First-principles data

MACE-MPA-0 (machine-learned potential) predicts that epsilon-Cu3Sn in Pmmn, orthorhombic has a cell volume per atom of 14.4 Å^3/atom. Experiment gives Cu3Sn (Pmmn) a volume of 14.05 Å³/atom (diffraction). GGA-PBEsol predicts that GeSi9 in R3m, rhombohedral has a mh* (harmonic average over directions) of 0.206 m0. WC gives AlNbO4 in P-4m2, tetragonal (remark: doubtful) an average electron effective mass of 0.70 m0. GGA-PBEsol predicts that a nanosheet of SnGeSb4Te8 (in-plane strain: +4%, biaxial) has a mean nearest-neighbour distance of 3.008 angstrom, a distance between the outermost atomic planes of 10.46 angstrom, a minimum distance from Ge to its nearest neighbors of 3.010 angstrom and a longest Ge–neighbour distance in the first coordination sphere of 3.019 angstrom. GGA-PBE gives Ni3In in Pm-3m an E_form of -0.05 eV per atom. In the lab, Ni3In (P63/mmc) shows a formation enthalpy of -46.93 kJ/mol (298.15 K, experimental value quoted from Schmid). GGA-PBEsol predicts that Cu3TaTe3Se in R3m, rhombohedral (-2.4% (10-10) biaxial strain) has a strain-induced change in total energy of 8.058 meV/atom. GGA-PBE gives Hf2SnSiO8 in Cmm2, orthorhombic (-0.75% (010) biaxial strain) a cell volume per atom of 11.3 Å^3/atom. GGA-PBEsol predicts that Zr2CN in P4/mmm, tetragonal (uniaxially strained by +3% along [001]) has a mean strain normal to the load axis of -0.471 %. HSE06@PBE gives a nanosheet of Y2Te3 an EA of 4.25 eV. MACE-MPA-0 (machine-learned potential) predicts that VW2 in Fmmm has a cell volume per atom of 15.4 Å^3/atom. PET-OMAD-S (machine-learned potential) gives In3Al2As2Sb3 in R3m, rhombohedral an E_form of -0.12 eV per atom. PBE+D3(BJ) gives ZrSe2 in P-3m1, trigonal a bulk modulus B0 of 36 GPa. GGA-PBEsol predicts that Ba2MnCdO4 in P4/mmm has a magnetic moment per atom of 0.00 μ_B/atom. HSE06@PBE gives KSrCO3F in P-6m2, hexagonal a computed minimum direct band gap of 5.998 eV. Experiment gives KSrCO3F (P-6m2) an optical gap of 6.36 eV (single crystal, UV transmission cut-off wavelength). GGA-PBE predicts that alpha-quartz BeF2 in P3_121, trigonal (remark: without LO-TO splitting) has an ω_max(Γ) of 848 cm^-1. r²SCAN gives ZrS2 in P4_2/nmc, tetragonal (remark: doubtful) an ε∞ (isotropic average) of 11.51 and an isotropically averaged refractive index n(λ → ∞) of 3.393. Measurements on ZrS2 (P-3m1) find an electronic permittivity of 9.23 (in the basal plane, infrared reflectivity) and a refractive index of 3.14 (in the basal plane).